DFT (PBEsol) gives a S-for-N substitution (next to 2 Al and 4 Sc) in ordered Al₀.₂Sc₀.₈N [I4/m, no. 87] (1 out of 15) (remark: doubtful) a total magnetization of the cell of 0.203 Bohr magnetons and a maximum site-projected spin moment of 0.007 Bohr magnetons. DFT (PBE) gives the (100) surface plane of SnHfO₄ [Cmmm, no. 65] (13.7 Å thick) an electron affinity (EA) of 6.08 eV. PBE+D3(BJ) predicts that a freestanding sheet of NbVAs₂Br₂ [Cm, no. 8] (layer count 1) has a net magnetic moment μ of 0.18 Bohr magnetons per atom. r2SCAN+rVV10 gives the (100) surface plane of ordered Mg₀.₈Zn₀.₂O [C2/m, no. 12] (8.6 Å thick) an E_vac − E_VBM of 4.47 eV. PW91 gives the (0001) surface plane of IrRu₂ [P3̄m1, no. 164] (13.2 Å thick) a work function of 5.21 eV. DFT (PBE) predicts that nickel diarsenide [C2/c, no. 15] (remark: doubtful: it includes the strain energy of another functional's geometry) has a heat of formation of -0.14 eV/atom. r2SCAN meta-GGA gives the (101̄0) surface plane of δ′-niobium nitride [P6₃/mmc, no. 194] (10.2 Å thick) a work function of 3.80 eV. In the lab, NbN (phase not stated) shows a work function of 3.92 eV. MACE-MPA-0 (machine-learned potential) predicts that the (110) surface of BC2N [P2221] (12.8 Å film) has a surface energy γ of 2.20 J m⁻². r2SCAN meta-GGA predicts that F substituting for O (site 2 of 3) in MnAlO3 [P-1] (1 in 18) has a unit-cell edge length a of 4.799 Å, a unit-cell edge length b of 4.934 Å, a lattice parameter c of 5.182 Å, a mean dopant–neighbour distance over the 3 closest atoms of 1.988 Å and a per-atom volume change ΔV/V_0 of 1.569 %. PBE+D3(BJ) predicts that a freestanding sheet of gallium(II) sulfide [R3m, no. 160] (2-layer-thick film) has a cleaving energy of 0.31 J m⁻². DFT-LDA gives Al₂NiTa [I4̄m2, no. 119] a density of states within about 0.2 eV of the Fermi energy of 0.757 states/eV per atom and a mean Fermi speed of 3.168 10⁵ m/s. HSE06 hybrid DFT predicts that gallium arsenide has a computed largest spacing between adjacent energy levels near the Fermi level of 1.083 eV and a computed HOMO-LUMO gap of 1.083 eV. Experimentally, it has a band gap of 1.42 eV (sphalerite, 298 K). r2SCAN+rVV10 predicts that a neutral Sb vacancy (7-fold site) in Sb2Te3 [Pnma] (40-atom cell, Te-rich) (remark: doubtful: it includes the strain energy of another functional's geometry) has a defect formation enthalpy ΔH_f of 1.58 eV. DFT (PBEsol) gives GaInScYN₄ [P2/m, no. 10] a conduction-band effective mass of 0.45 m₀. PET-OMat-S (machine-learned potential) predicts that AlGa₂In₃N₆ [P3m1, no. 156] has a B_0 of 141 GPa. DFT (PBEsol) gives neutral antisite Ga on the Al sublattice in AlGa₃AsSb₃ [R3m, no. 160] (biaxially strained by -1.5% in the (0001) plane (ordered-cell indices), supercell of 32 atoms) a mean outward displacement of first-shell atoms from the defect site of 0.000 Å and a largest atomic shift in the host crystal of 0.009 Å. PET-OMAD-S (machine-learned potential) gives Ga₂Al₃In₃As₈ [Pm, no. 6] a modulus of rigidity (Hill average) of 30.00 GPa, a VRH Young's modulus of 77.25 GPa, a highest phonon frequency at q = 0 for the cell used in the calculation of 342.9 cm-1 and a mixing energy relative to In₃Ga₅As₈ and In₃Al₅As₈ in the Amm2 structure of 0.260 meV per atom. PW91 gives a film with its surfaces parallel to the (100) planes of FeLaSi (with a thickness of about 8 Å, orientation given in the ordered crystal's own axes) a work function of 3.23 eV. r2SCAN meta-GGA predicts that the (001) surface plane of aluminum (10.1 Å thick) has a density of states within about 0.2 eV of the Fermi energy of 0.441 states/eV per atom. SCAN gives a freestanding sheet of Pb₃SnTeSSe₂ (remark: doubtful) an electron affinity (EA) of 3.12 eV. PBE+D3(BJ) predicts that the (112̄0) surface plane of CuPt-ordered In₀.₅Ga₀.₅Sb [R3m, no. 160] (8.9 Å thick) (remark: doubtful: it includes the strain energy of another functional's geometry) has a surface energy γ of 0.54 J m⁻². HSE06@PBE predicts that the (0001) surface plane of corundum-type lutetium sulfide (12.0 Å thick) has a computed energy gap of 3.42 eV. As measured, bulk Lu2S3 (R-3c) has a band gap of 3.44 eV (295 K, optical absorption edge). r2SCAN+rVV10 gives AgAuNiPd [Cm, no. 8] (remark: doubtful) a density of states within about 0.4 eV of the Fermi energy of 0.652 states/eV per atom and a spin polarisation of the electronic states near the Fermi level of -53.61 %. HSE06 hybrid DFT predicts that neutral antisite W on the Te sublattice in MoWS₂Te₂ [P6̄m2, no. 187] (24-atom supercell) (remark: doubtful) has a total magnetization of the cell of 0.500 Bohr magnetons and a maximum site-projected spin moment of 0.708 Bohr magnetons.